cesium yttrium sulfide (CsYS$_2$) (space group P6$_3$/mmc) / GGA-PBEsol / volume: 27.9 Å³ per atom
CuSnAsTe (space group R3m) / TM / formation energy: -0.03 eV per atom
strontium mercury oxide (Sr$_2$HgO$_3$) (space group R$\bar{3}$m) / GGA-PBEsol / elastic constant C13: 54.36 GPa / elastic constant C33: 185.8 GPa / elastic constant C44: 5.74 GPa / Poisson's ratio (Hill average): 0.390
cadmium yttrium carbide (CdY$_3$C) (space group Pm$\bar{3}$m) / GGA-PBEsol (remark: doubtful: the average over energy may be far from the value at the Fermi level itself, and can even change the other way) / density of states within about 0.2 eV of the Fermi level: 1.376 states/eV per atom
SnSi$_4$C$_5$ (space group P3m1) / HSE / computed smallest direct gap: 3.155 eV
CuAl2-type Fe$_2$B, under 4 GPa / r2SCAN+rVV10 / density of states within about 0.2 eV of the Fermi level: 0.475 states/eV per atom / spin polarisation near the Fermi level: -49.65 % / largest spin moment on one atom: 2.415 μB [expt.: Fe2B (tetragonal CuAl2-type, I4/mcm) at ambient pressure: ordered moment 1.9 μB (for Fe)]
BaIBr (space group Pnma) / PET-OMat-S (machine-learned potential) / formation energy: -2.18 eV per atom
GaSnSe3 (space group P-31m), -0.75% biaxial strain in the (0001) plane / rVV10 (remark: without LO-TO splitting) / highest zone-center phonon frequency: 221 cm⁻¹